Calculated properties

wurtzite BeTe [P63mc], +1.5% biaxial strain in the (0001) plane by PBE => atomic volume 23.3 Å³ per atom
CaPb2 [P63/mmc], -1% biaxial strain in the (0001) plane by LDA => atomic volume 28.7 Å³ per atom
Au4CuIn2Sn [Pmm2], at 8 GPa by PBEsol => atomic volume 17.9 Å³ per atom
w-BN [P63mc, no. 186], ε_[11-20] = -0.8%, uniaxial by GFN1-xTB (tight binding) => atomic volume 5.9 Å³ per atom [experiment: unstrained BN (F-43m): volume 5.91 Å³/atom (diffraction)]
Pb4FeRuTa2O12 [I4/mmm, no. 139], ε_[100] = -3%, uniaxial by PBEsol => atomic volume 12.6 Å³ per atom
HfZrSn2S8 [P3m1, no. 156], +0.8% equibiaxial strain in (0001) by PBE+D3(BJ) => atomic volume 22.6 Å³ per atom
WMoS2Se2 [P-6m2], +1% uniaxial strain along [1-100] by PBE+D3(BJ) => atomic volume 18.7 Å³ per atom
Zr2Ir [I4/mcm, no. 140], +1% equibiaxial strain in (001) by r2SCAN => atomic volume 20.7 Å³ per atom
GeBiSbTe4 [R3m, no. 160], ε_[1-100] = +1.2%, uniaxial by LDA => atomic volume 30.6 Å³ per atom
HfMoN2 [P-6m2, no. 187], ε_[1-100] = -1.6%, uniaxial by PBEsol => atomic volume 12.3 Å³ per atom
Na2PdC2 [P-3m1, no. 164], external pressure of 10 GPa by r2SCAN => atomic volume 14.9 Å³ per atom
Bi4NO4Br [C2/m, no. 12] by PBEsol => atomic volume 17.9 Å³ per atom
BiNb2SbS4 [P-3m1, no. 164], -0.5% equibiaxial strain in (0001) by PBE => atomic volume 21.4 Å³ per atom
In2GeGa2Te5 [R3m, no. 160], -1% equibiaxial strain in (0001) by PBEsol => atomic volume 26.4 Å³ per atom
Janus SnSSe [P3m1, no. 156], -1.5% equibiaxial strain in (0001) by LDA => atomic volume 22.7 Å³ per atom
ordered Hf0.75Zr0.25O2 [P-4m2, no. 115] by PBEsol => atomic volume 10.9 Å³ per atom
Hf3TiNb2N6 [P-3m1, no. 164], +1.5% equibiaxial strain in (0001) by r2SCAN => atomic volume 11.1 Å³ per atom
Sc2GaAlO6 [R3, no. 146], external pressure of 5 GPa by SevenNet-l3i5 (machine-learned potential) => atomic volume 10.2 Å³ per atom
Ruddlesden-Popper Sr2MoO4 by PBE => atomic volume 14.3 Å³ per atom
HfWTi2O8 [Pmmm, no. 47], +2.4% equibiaxial strain in (001) by PET-OMat-S (machine-learned potential) => atomic volume 12.1 Å³ per atom
L12 Pt3Cd by MACE-MPA-0 (machine-learned potential) => atomic volume 16.5 Å³ per atom
Tl2Te5 [I4/m, no. 87] by PBE => atomic volume 37.7 Å³ per atom
Ni3B [Pnma, no. 62], ε_[010] = +1.2%, uniaxial by r2SCAN => atomic volume 9.2 Å³ per atom [experiment: unstrained Ni3B (Pnma): volume 9.48 Å³/atom (293 K, diffraction)]
Ba3SrZr2Nb2O12 [I4mm], -0.5% uniaxial strain along [001] by PBEsol => atomic volume 13.9 Å³ per atom